Formula & Symmetry & System & Theory & Result & measured \\
\hline
SrLaAg10 & Pmmm & - & r²SCAN & a 4.641 Å; length of lattice vector b 5.655 Å; lattice constant c 9.786 Å & - \\
HfZrMo & No. 107 & (100) slab, 5.0 Å thick film & r²SCAN & surface energy σ 2.0 J/m^2 & - \\
In6N3PAs2 & P31m & (10-10) surface, 5.8 Å film & SevenNet-l3i5 (machine-learned potential) & surface energy σ 0.4 J/m^2 & - \\
RbScS2 & R-3m & (11-20) surface, 5.7 Å film & GGA-PBEsol & surface energy σ 0.6 J/m^2 & - \\
zircon-type BiVO$_4$ & - & - & r²SCAN & V/N 14 Å³ per atom & volume 14.63 Å³/atom (diffraction) \\
CrPt$_2$Ni & No. 119 & - & OFR2 & density of states within about 0.4 eV of the Fermi energy 1.152 states/eV per atom; largest local spin magnetic moment μ$_{spin}$ 2.555 Bohr magnetons & - \\
Ti$_6$ZnBi & No. 187 & Sb at the Bi position (Sb$_{Bi}$), 1 of 6 replaced & HSE & ΔE$_{sub}$ -1.3 eV & - \\
MgAu6Ag & P-6m2 & neutral H interstitial, 24-atom cell, from the pure elements & r²SCAN & formation enthalpy 0.9 eV & - \\